Calculated properties

Crystal & Space group & System & measured & Functional & Volume [Å³/atom] \\
\hline
rhombohedral NaNCO & R3m & at 4 gigapascals & NaNCO (R3m) at ambient pressure: volume 13.93 Å³/atom (diffraction) & DFT-r2SCAN & 12.4 \\
trigonal SrAl$_{2}$Si$_{2}$ & P$\bar{3}$m1 & - & - & DFT-PBE & 22.8 \\
rhombohedral PbMgSeTe & R3m & - & - & DFT (LDA) & 26.1 \\
B1 ScP & - & - & volume 18.74 Å³/atom (diffraction) & DFT-PBEsol & 18.1 \\
cubic RhCuAl$_{2}$ & Fm$\bar{3}$m & - & - & DFT-PBEsol & 13.1 \\
hexagonal close-packed Ti & - & biaxial ε$_{∥}$ = -1.6%, (0001) plane & unstrained Ti (P63/mmc): volume 17.66 Å³/atom (diffraction) & GFN1-xTB (tight binding) & 17.9 \\
tetragonal InAl$_{2}$PAs$_{2}$ & I$\bar{4}$m2 & - & - & GFN1-xTB (tight binding) & 23.3 \\
B2 CsI & - & - & volume 47.62 Å³/atom (diffraction) & DFT-PBE & 47.7 \\